Computed values

When AlAs (F-43m) is measured, the volume is 22.67 Å³/atom (diffraction). DFT-PBEsol predicts that WZ AlAs has a volume of 23 Å³ per atom.
PBE+D3(BJ) gives a 2D sheet of WS2 (tungsten sulfide) (two layers, parallel, S over W) (remark: doubtful) an electron affinity (EA) of 3.9 eV.
MACE-MPA-0 (machine-learned potential) gives PbSnSTe (R3m) a volume of 31 Å³ per atom.
As measured, CrTe (P63/mmc) has a saturation moment per atom of 1.2 μB (hexagonal pyrrhotite structure, 0 K). DFT-r2SCAN predicts that NiAs-type CrTe (P63/mmc) has a net magnetization of 1.9 μ_B/atom.
HSE06@PBE gives a 2D sheet of AsSbSe2Te (two layers, turned 180°, Se over As) (remark: doubtful) an electron affinity (EA) of 4.5 eV.
PBE+D3(BJ) gives a 2D sheet of BiSbSeTe2 (two layers, parallel, Te over Sb) (remark: doubtful) an electron affinity (EA) of 4.4 eV.
HSE06@PBE gives a 2D sheet of Ga2SeS (two layers, parallel, S over Se) a calculated minimum direct band gap of 2.735 eV.
DFT-PBE gives monoclinic PdPtGeSi (Pm, no. 6) (1 + 1 superlattice) a D(E) averaged from about 0.4 eV below to about 0.4 eV above E_F of 0.273 states/eV per atom.
optB88-vdW gives a sheet of TaS2 a workfunction of 6.1 eV.
rSCAN predicts that a sheet of PtSSe (two layers, turned 180°, Se over Se) (remark: doubtful) has an electron affinity (EA) of 5.4 eV.
DFT-HSE06 predicts that a 2D sheet of WTe2 (tungsten telluride) (two layers, turned 180°, Te over a hollow) has a calculated minimum direct band gap of 1.630 eV.
DFT-r2SCAN predicts that FeCo2BSn (P4/mmm) has a net magnetization of 0.8 μ_B/atom.